wurtzite-derived zinc silicon nitride, uniaxially strained by +0.5% along [100] by r2SCAN+rVV10 → calculated smallest valence-to-conduction band gap at the same k-point 4.160 eV
C$_{5}$GeSi$_{6}$ [#157], uniaxially strained by +3% along [11$\bar{2}$0], zero transverse strain by PBE → calculated smallest valence-to-conduction band gap at the same k-point 1.633 eV
orthorhombic magnesium germanium nitride [#33], (001) biaxial strain, ε = -3% by r2SCAN+rVV10 → calculated smallest valence-to-conduction band gap at the same k-point 3.698 eV; vs measured: MgGeN2 (Pna21): band gap = 4.28 eV (film, optical transmittance)
cubic barium titanate [#221], (001) biaxial strain, ε = +1% by PBEsol+U → calculated smallest valence-to-conduction band gap at the same k-point 2.168 eV; vs measured: unstrained BaTiO3 (Pm-3m): band gap = 3.41 eV (thermal gap from high-temperature equilibrium conductivity (above 600 C), conductivity minimum vs PO2)
SSb$_{2}$SeTe [#160] by B3LYP (remark: doubtful: the step to a band edge, which was taken from another method's bands, may not hold here) → calculated smallest valence-to-conduction band gap at the same k-point 1.048 eV
zinc blende indium phosphide, (110) in-plane biaxial strain of +2.4%, no out-of-plane cell relaxation by GLLB-SC → calculated smallest valence-to-conduction band gap at the same k-point 0.733 eV; vs measured: unstrained InP (F-43m): band gap = 1.34 eV (298 K)
wurtzite lithium chloride by PBE → calculated smallest valence-to-conduction band gap at the same k-point 5.776 eV; vs measured: LiCl (rock salt, Fm-3m): band gap = 9.4 eV (mostly low-temperature values)
lanthanum yttrium oxide [#156] by HSE06 → calculated smallest valence-to-conduction band gap at the same k-point 5.997 eV
Cl$_{4}$CuGa [#10] by LDA → calculated smallest valence-to-conduction band gap at the same k-point 0.651 eV
6H-silicon carbide [#186], P63mc before relaxation by mBJ → calculated smallest valence-to-conduction band gap at the same k-point 4.109 eV; vs measured: SiC (cubic, F-43m): smallest direct gap = 6.0 eV (300 K)
hexagonal lanthanum oxide by PBE0 → calculated smallest valence-to-conduction band gap at the same k-point 6.276 eV; vs measured: La2O3 (C-form, Ia-3): optical gap = 5.6 eV (film, onset of strong absorption, UV absorption edge)
ordered Mg$_{0.125}$Zn$_{0.875}$O [#6], uniaxially strained by -1.6% along [010] by HSE06+D4 → calculated smallest valence-to-conduction band gap at the same k-point 2.635 eV
hafnium germanate [#115] by HSE06@PBE → calculated smallest valence-to-conduction band gap at the same k-point 2.625 eV
Br$_{2}$ClCuNa$_{2}$ [#156] by HSE06 → calculated smallest valence-to-conduction band gap at the same k-point 3.211 eV
ordered W$_{0.5}$Mo$_{0.5}$Se$_{1.5}$Te$_{0.5}$ [#156], uniaxially strained by -4.5% along [1$\bar{1}$00] by HSE06@PBE → calculated smallest valence-to-conduction band gap at the same k-point 1.462 eV
ordered Hf$_{0.75}$Zr$_{0.25}$O$_{2}$ [#111], (001) in-plane biaxial strain of +2%, no out-of-plane cell relaxation by PBEsol → calculated smallest valence-to-conduction band gap at the same k-point 4.093 eV
InO$_{3}$Sc [#155], (0001) in-plane biaxial strain of +3%, no out-of-plane cell relaxation by HSE06 → calculated smallest valence-to-conduction band gap at the same k-point 4.258 eV
Ba2TiSnO6 [P4/mmm], +2.4% biaxial strain in the (001) plane by PBEsol → calculated smallest valence-to-conduction band gap at the same k-point 2.708 eV
hexagonal YAlO3 [P63/mmc], +4.5% biaxial strain in the (11-20) plane by PBE0@PBE → calculated smallest valence-to-conduction band gap at the same k-point 5.932 eV
CuAu-I Al$_{0.5}$Ga$_{0.5}$As by PBE+D4 → calculated smallest valence-to-conduction band gap at the same k-point 1.056 eV
demicheleite-(Br) (bismuth sulfobromide), uniaxially strained by +2.4% along [010] by r2SCAN+D3(BJ) → calculated smallest valence-to-conduction band gap at the same k-point 2.301 eV; vs measured: BiSBr (Pnma): smallest direct gap = 2.25 eV (nanostructure, optical absorption)
cassiterite (tin dioxide), +3.6% [100]/[001] shear strain by GW (G0W0 from PBE) → calculated smallest valence-to-conduction band gap at the same k-point 2.359 eV; vs measured: unstrained SnO2 (P42/mnm): band gap = 3.6 eV (300 K, optical)
Ba$_{2}$NbO$_{6}$Sc [#123], uniaxially strained by +1% along [110] by PBE → calculated smallest valence-to-conduction band gap at the same k-point 0.695 eV
ordered SbAsSe$_{1.5}$Te$_{1.5}$ [#6], uniaxially strained by -2.4% along [100] by HSE06@PBE (remark: doubtful: the step to a band edge, which was taken from another method's bands, may not hold here) → calculated smallest valence-to-conduction band gap at the same k-point 0.645 eV
AsFSn$_{2}$ [#31] by rev-vdW-DF2 → calculated smallest valence-to-conduction band gap at the same k-point 0.797 eV
ordered In$_{0.75}$Al$_{0.25}$P [#160], lattice parameters set to In$_{3}$AlAs$_{4}$ values by PBEsol → calculated smallest valence-to-conduction band gap at the same k-point 0.401 eV; vs measured: In0.75Al0.25P (alloy, P63mc): band gap = 2.05 eV (nanostructure, 300 K, cathodoluminescence)
thallium indium disulfide [#140], lattice parameters set to TlInSe$_{2}$ values by optB88-vdW → calculated smallest valence-to-conduction band gap at the same k-point 1.088 eV; vs measured: unstrained TlInS2 (layered, C2/c): smallest direct gap = 2.58 eV (10 K, absorption and reflection spectroscopy)
O$_{10}$Ta$_{3}$V [#6], (001) biaxial strain, ε = +1.2% by LDA → calculated smallest valence-to-conduction band gap at the same k-point 1.585 eV
Mo2SSe2Te [P3m1], at 8 GPa by PBE0 → calculated smallest valence-to-conduction band gap at the same k-point 2.245 eV
AlGa$_{2}$N$_{3}$ [#186] by GW (G0W0 from PBEsol) → calculated smallest valence-to-conduction band gap at the same k-point 3.865 eV; vs measured: AlGa2N3 (alloy, P63mc): band gap = 4.09 eV (film, photoluminescence peak)
AlLuO$_{3}$ [#156] by HSE06 → calculated smallest valence-to-conduction band gap at the same k-point 4.897 eV
Pb3Cd2Se5 [C2/m] by HSE06@PBE → calculated smallest valence-to-conduction band gap at the same k-point 1.583 eV